Simulation summary

Cs2I9RbSn3 (P-3m1) by PBEsol0 (remark: doubtful: it includes the strain energy of another functional's geometry) → formation energy referenced to the Pm-3m phases of CsSnI3 and RbSnI3 -0.058 meV/atom
GeN2Zn (R-3m) by PET-MAD-S 1.6 (machine-learned potential) → volume per atom 9.5 Å³/atom [experiment: GeN2Zn (Pna21): volume 11.40 Å³/atom (diffraction)]
AuCuSn, (001)-oriented film, about 13 Å thick ({001} on the underlying tetragonal axes), with Sb for the outermost Sn by PW91 (remark: doubtful) → density of electronic states g(E) within roughly 0.2 eV on either side of the Fermi level 0.387 states/eV per atom
ScCu2N2Cl (P-6m2) by r²SCAN (remark: doubtful: the average over energy may be far from the value at the Fermi level itself, and can even change the other way) → density of electronic states g(E) within roughly 0.4 eV on either side of the Fermi level 0.773 states/eV per atom
CdCoIrSi (P4mm), (110) slab, 6.0 Å film by optB88-vdW → work function φ 4.61 eV
LiNaO6Ta2 (R3) by PBEsol → volume per atom 12.0 Å³/atom
Te2Zr (P-3m1), ultrathin sheet, 2 layers by PBE+D3(BJ) → cleavage energy Ecl 0.60 J m-2
AuAlO2 (R-3m), (11-20) surface, 4.3 Å film by PBE → calculated direct gap Eg,dir 0.863 eV
BaO3Ti (Amm2), chlorine on the oxygen site (next to 2 Ti), 5.56% Cl by PBE → a-axis lattice constant 4.307 Å, lattice parameter b 5.707 Å, unit-cell parameter c 5.718 Å, average bond length at the dopant site (2 nearest neighbors) 2.422 Å, relative change in volume per atom 4.828 %
ScAu3 (P63/mmc), (0001) surface, 4.8 Å film by PBE → γ_surf 0.87 J m-2
S2Sn (Pa-3), (110) slab, 4.5 Å film by HSE06 → valence band maximum below the vacuum level 6.61 eV [experiment: S2Sn (P-3m1): ionisation energy 6.44 eV (single crystal, 300 K, slight surface contamination, possible band bending, XPS)]
SSeTe2Zr2 (P3m1), arsenic on the tellurium site (site 1 of 2), 1 in 8 by PET-OMat-S (machine-learned potential) (remark: doubtful: it includes the strain energy of another functional's geometry) → substitution energy 0.68 eV